[PBE] LaYGeI2, sheet, +0.75% biaxial strain in its plane: ⟨d_NN⟩ = 3.098 Å, height difference Δz between the highest and lowest atoms = 7.266 Å, shortest Y nearest-neighbour distance = 2.968 Å, distance from Y to its farthest first-shell neighbor = 3.195 Å
[PBEsol] Cu₂Ni₂N (P4/mmm, No. 123), +1.6% strain applied along the [110] axis: magnetic moment per atom = 0.06 Bohr magnetons per atom
[PBEsol] bcc Ta: bulk modulus = 211 GPa [measured: bulk modulus 196.3 GPa (bcc, polycrystal, 298 K)]
[PBEsol] half-Heusler SnPdZr: mass per unit volume = 8.363 g/cm3, ⟨d_NN⟩ = 2.732 Å, a = 6.310 Å, mean bond length between the Pd site and its 8 nearest neighbours = 2.732 Å [measured: density 8.32 g/cm³ (AgAsMg type, powder, X-ray density), a = 6.321 Å (AgAsMg type, powder)]
[HSE06@PBE] magnesite (MgCO₃) (R3̄c, No. 167), biaxially strained by +3% in the (0001) plane, cell otherwise fixed: calculated minimum direct band gap = 7.562 eV
[PBE+U] Cu₃Gd₂KS₅ (Cmcm, No. 63): E_f = -1.45 eV atom⁻¹
[HSE06@PBE] tetragonal rutile SnO₂, [100]–[001] shear strain: +3.38%: calculated minimum direct band gap = 2.711 eV [measured: unstrained SnO2 (tetragonal, P42/mnm): band gap 3.6 eV]
[MACE-MPA-0 (machine-learned potential)] AlGaP₂ (P3m1, No. 156): atomic volume = 20.9 Å³ per atom
[PBE] NiPd₅Te₆ (P3̄m1, No. 164), -2.25% strain applied along the [0001] axis: avg. transverse strain ε_T = 0.731 %
[PET-OMAD-S (machine-learned potential)] hcp Cd, (0001) in-plane biaxial strain of -1.5%: atomic volume = 20.9 Å³ per atom [measured: unstrained Cd (P63/mmc): volume 21.59 Å³/atom (diffraction)]
[r2SCAN+rVV10] AgSb₂GaSe₅ (P3m1, No. 156): density of electronic states g(E) within roughly 0.2 eV on either side of the Fermi level = 0.212 states/eV per atom
[PBE0@PBE] wurtzite GaP (P63mc), +1.6% biaxial strain in the (10-10) plane, other dimensions held: calculated electronic band gap = 2.62 eV [measured: GaP (wurtzite, P63mc): band gap 2.13 eV (nanostructure, 4 K)]
[PBEsol] TiSiO₄ (Cmmm, No. 65): atomic volume = 9.2 Å³ per atom
[PBE+U+D3(BJ)] CuNaH₂O₂ (C2, No. 5): m_e* = 0.89 m₀
[PBE] MoW₄ (C2/m, No. 12), biaxially strained by +2.4% in the (100) plane, cell otherwise fixed: density of electronic states g(E) within roughly 0.2 eV on either side of the Fermi level = 0.498 states/eV per atom, strain-induced change in total energy = 37.30 meV per atom, average in-plane stress (tensile positive) = 14.72 GPa
[PBEsol] SnGe₉Si₆ (P3m1, No. 156), (0001) in-plane biaxial strain of -1.2%: calculated electronic band gap = 0.00 eV
[AM05] AlTi (P6̄m2, No. 187), external pressure of 4 GPa: lowest Γ-point phonon frequency excluding acoustic modes (imaginary reported as negative) = 190.3 1/cm
[PBEsol] Nb₂O₅ (Pbam, No. 55), -0.5% strain applied along the [010] axis: calculated electronic band gap = 2.55 eV [measured: unstrained Nb2O5 (phase not stated): band gap 3.4 eV (approximate)]
[LDA] Ge₃C (P2/m, No. 10), (001) in-plane biaxial strain of -1.2%: density of electronic states g(E) within roughly 0.2 eV on either side of the Fermi level = 0.148 states/eV per atom
[LDA] Pd₂TeSeS₂ (Pc, No. 7), under uniaxial strain of +3.6% in the [001] direction, other dimensions fixed: calculated electronic band gap = 0.43 eV
[PBEsol] AlScY₂O₆ (Fm3̄m, No. 225): m_e* = 0.49 m₀
[r2SCAN] Ti₃Mo₂N₅ (I4/mmm, No. 139): mass per unit volume = 6.890 g/cm3, ⟨d_NN⟩ = 2.125 Å, a = 3.015 Å, unit-cell parameter c = 21.50 Å, mean bond length between the Mo site and its 6 nearest neighbours = 2.153 Å
[PBEsol] CaF₂ (Pmc2₁, No. 26): atomic volume = 13.9 Å³ per atom [measured: CaF2 (Fm-3m): volume 13.58 Å³/atom (diffraction)]
[HSE06] CaTe (Fm-3m), on the lattice of SrTe: calculated electronic band gap = 2.65 eV [measured: unstrained CaTe (Fm-3m): optical gap 4.1 eV]
[r2SCAN+rVV10] SnPTe₃ (C2/m, No. 12): calculated electronic band gap = 0.00 eV
[rigid-ion Morse (force field)] ZrSi₂O₆ (C222, No. 21): atomic volume = 17.7 Å³ per atom
[PBEsol] hexagonal La₂O₃ (P3̄m1, No. 164), biaxially strained by -4.5% in the (112̄0) plane, cell otherwise fixed: ⟨d_NN⟩ = 2.343 Å, shortest La nearest-neighbour distance = 2.295 Å, distance from La to its farthest first-shell neighbor = 2.631 Å
[PBEsol] Ni2Ga3 (P-3m1): atomic volume = 13.6 Å³ per atom [measured: volume 13.89 Å³/atom (diffraction)]
[PW91] NbHfN₂ (Pmma, No. 51): density of electronic states g(E) within roughly 0.4 eV on either side of the Fermi level = 0.403 states/eV per atom
[PBE] RbF (P63/mmc): atomic volume = 28.5 Å³ per atom [measured: RbF (Fm-3m): volume 22.43 Å³/atom (diffraction)]
[PBEsol] CuPt₂Co (P2/m, No. 10): magnetic moment per atom = 0.56 Bohr magnetons per atom
[PBE] InAuK₂I₆ (P4/mmm, No. 123), external pressure of 6 GPa: atomic volume = 35.0 Å³ per atom